DFT results

When orthorhombic As1 Nb1 P1 Ta1 (Imm2, orthorhombic) is calculated with GGA-PBE, the lattice constant a is 3.375 Å, the lattice constant b is 3.432 Å, the lattice constant c is 11.58 Å, the density is 9.399 g/cm³, the mean distance to the nearest neighbour is 2.562 Å and the shortest distance between two atoms is 2.534 Å. When the (110) surface of chalcopyrite CuInSe2 (I-42d) (4.1 Å film) is calculated with GGA-PBE, the ionization energy is 5.0 eV. As measured, CuInSe2 (I-42d) has an ionisation energy of 5.65 eV (single crystal, (011) face, photoelectron spectroscopy). We ran r²SCAN on tetragonal C1 N1 Nb1 Zr1(110) (P4/mmm, tetragonal) (6.7 Å thick film) and found that its work function is 2.8 eV. We ran HSE06@PBE on monoclinic Hf1 S1 Se1 (C2/m, monoclinic) and found that its calculated smallest direct gap is 1.232 eV. When a neutral Te vacancy (site 1 of 6) in CdZn5Te6 (P1) (24-atom cell) is calculated with r²SCAN, the mean outward shift of the defect site's first shell of neighbours is -0.027 Å and the largest shift of a host atom is 1.280 Å. We ran GGA-PBE on a neutral Li vacancy (next to 4 Fe and 5 P) in Li4MoFe3P4 (Amm2) (24-atom cell, from the pure elements) and found that its formation energy is 1.6 eV. We ran HSE06@PBE on a 2D sheet of orthorhombic S1 Se1 Sn2 (Amm2, orthorhombic) (1-layer) (remark: doubtful) and found that its ionization energy is 4.6 eV. When defect chalcopyrite zinc aluminum selenide is calculated with GGA-PBE, the static dielectric constant is 9. We ran DFT-LDA on Alᵢ⁰ in tetragonal Al2 In1 P3 (I-4m2, tetragonal) (30-atom simulation cell, with respect to the elemental phases) and found that its formation energy is 3.4 eV. We ran GGA-PBEsol on V_{Sb}⁰ in byströmite (magnesium antimonate) (36-atom simulation cell) and found that its net spin moment of the cell is 5 μB and its largest spin moment on one atom is 0.680 μB. We ran PBE+D3(BJ) on rhombohedral Ag1 In1 S1 Te1(11-20) (R3m, rhombohedral) (4.0 Å thick film) and found that its electron affinity is 3.3 eV. We ran r²SCAN on Hg_{Mg}⁰ (8-fold site) in hexagonal Hg3 Mg5 (P6₃/mcm, hexagonal) (Mg-rich case, periodic cell with 32 atoms) and found that its formation energy is 1.1 eV. We ran GGA-PBE on zincblende cadmium sulfide(110) (F-43m, cubic) (4.2 Å thick film) and found that its mean distance to the nearest neighbour is 2.481 Å, its distance between the film's outermost nuclei is 2.441 Å and its shortest distance between two atoms is 2.481 Å. We ran GGA-PBEsol on Sb substituting for Ge in In2GeSiO7 (Cm) (1 in 4) and found that its lattice constant a is 6.590 Å, its lattice constant b is 8.839 Å, its lattice constant c is 4.912 Å, its mean distance from the doped site to its 4 nearest neighbours is 1.926 Å and its change in volume per atom is 2.384 %. We ran PET-MAD-S 1.6 (machine-learned potential) on orthorhombic As1 Nb2 P1 (Imm2, orthorhombic) and found that its lowest optical phonon at the zone centre (negative if imaginary) is 158.1 cm⁻¹. When rhombohedral S1 Se1 Zn2 (R3m, rhombohedral) is calculated with r²SCAN, the lattice constant a is 3.906 Å and the lattice constant c is 19.16 Å.